DFT results

hexagonal C2 Cr1 Mo1 [No. 194], (0001)-plane biaxial strain: +0.5% by GGA-PBEsol => cell volume per atom 9 Å3/atom
Mo4Se5Te3 [P3m1], +3.6% biaxial strain in the (0001) plane by PET-OMat-S+D3(BJ) (machine-learned potential) => cell volume per atom 22 Å3/atom
cubic calcium titanate by GGA-PBE => cell volume per atom 12 Å3/atom [experiment: CaTiO3 (Pnma): volume 11.18 Å³/atom (diffraction)]
monoclinic Al1 Ga3 In2 N6 [No. 8], ε_[100] = +1%, uniaxial by PET-OMAD-S (machine-learned potential) => cell volume per atom 13 Å3/atom
orthorhombic B3 In2 N4 P1 [No. 44] by GGA-PBE => cell volume per atom 11 Å3/atom
cubic Be4 O7 Te1 [No. 216], P = 3 GPa by PET-OMat-S (machine-learned potential) => cell volume per atom 9 Å3/atom [experiment: Be4 O7 Te1 (F-43m) at ambient pressure: volume 9.06 Å³/atom (diffraction)]
brookite titanium dioxide by Buckingham (force field) => cell volume per atom 11 Å3/atom [experiment: volume 10.72 Å³/atom (diffraction)]
GaAlBi2 [P-4m2] by RPBE => cell volume per atom 34 Å3/atom
monoclinic ordered RbAuI2.5Cl0.5 [No. 8] by GGA-PBEsol => cell volume per atom 37 Å3/atom
anti-CdCl2-type cesium oxide, (0001)-plane biaxial strain: +2.4% by PBEsol+D3(BJ) => cell volume per atom 31 Å3/atom [experiment: unstrained Cs2O (R-3m): volume 33.10 Å³/atom (diffraction)]
NiAs-type molybdenum mononitride [No. 194], (0001)-plane biaxial strain: +2.25% by GGA-PBEsol => cell volume per atom 10 Å3/atom [experiment: unstrained MoN (P63mc): volume 10.01 Å³/atom (diffraction)]
rhombohedral Mn1 Se3 Sn1 [No. 146], NM calculation by GGA-PBE => cell volume per atom 23 Å3/atom
MgB2SnO6 [R-3] by r²SCAN => cell volume per atom 10 Å3/atom [experiment: volume 9.55 Å³/atom (diffraction)]
monoclinic ordered Al0.5Sc0.25In0.25N [No. 10] by SCAN => cell volume per atom 10 Å3/atom
tetragonal ordered In0.5Ga0.25Al0.25Sb [No. 115], ε_[001] = +3%, uniaxial by PBE+D3(BJ) => cell volume per atom 32 Å3/atom
monoclinic Ir1 Ni1 Ru2 Si8 [No. 10] by r²SCAN => cell volume per atom 14 Å3/atom